Simulation summary

Crystal  Symmetry  Case  experimental value  Method  Result
Ca₂ErCu₃  Amm2  -  -  PBEsol  density 5.45 g/cc; total DOS at the Fermi energy 0.64 per eV per atom
ErPt₂Si₂ (103)  I4/mmm  -  -  r2SCAN  workfunction 4.5 eV
L21 TbCu₂In  -  -  volume = 18.10 Å³/atom (diffraction)  r2SCAN  volume per atom 18 A^3/atom
Y7S8  Fm-3m  -  -  r2SCAN+rVV10  volume per atom 22 A^3/atom
Cs₃MgBrCl₄  I4/mcm  -  -  DD-RSH-CAM with spin-orbit coupling  calculated bandgap energy 7.6 eV
CsCeTe₄  P4/nbm  face: (0 0 1)  -  a learned potential, on slabs that it relaxed and DFT didn't  area-weighted surface energy of the Wulff shape (MLIP-relaxed slabs, no DFT relaxation) 0.41 J/m2; relative area of the predominant {hkl} family on the equilibrium crystal shape (ECS), from MLIP-optimized slabs without DFT reoptimization 39 %; Wulff shape flatness (MLIP-relaxed slabs, no DFT relaxation) 1.23; elongation of the Wulff polyhedron based on surface slabs relaxed by a machine-learned force field instead of DFT 1; equilibrium morphology sphericity (slabs optimised by ML potential, not by DFT) 0.91; area fraction of {001} facets in the Wulff shape (MLIP-relaxed slabs, no DFT relaxation) 26 %
800 °C-grown GaAs + 10% GaP alloy (anion share 0.9, Zn dopant at 10^16.7 atoms/cm³)  -  -  -  VASP (PBEsol)  log10 of the hole concentration in cm⁻³ 16.64; log10 of the number of compensating elementary charges per cm³ 15.83
GaAs, doped with 10^19.08 cm⁻³ Be, grown at 475 °C with anion share 0.7 and 10^−1 bar of hydrogen, annealed at 475 °C  -  -  -  VASP (PBEsol with hybrid band edges)  log10 of the hole concentration in cm⁻³ 19.08; thermal ionisation energy of the acceptor 0.0202 eV; log10 of the number of compensating elementary charges per cm³ 15.48; μ − μ_sat -0.128 eV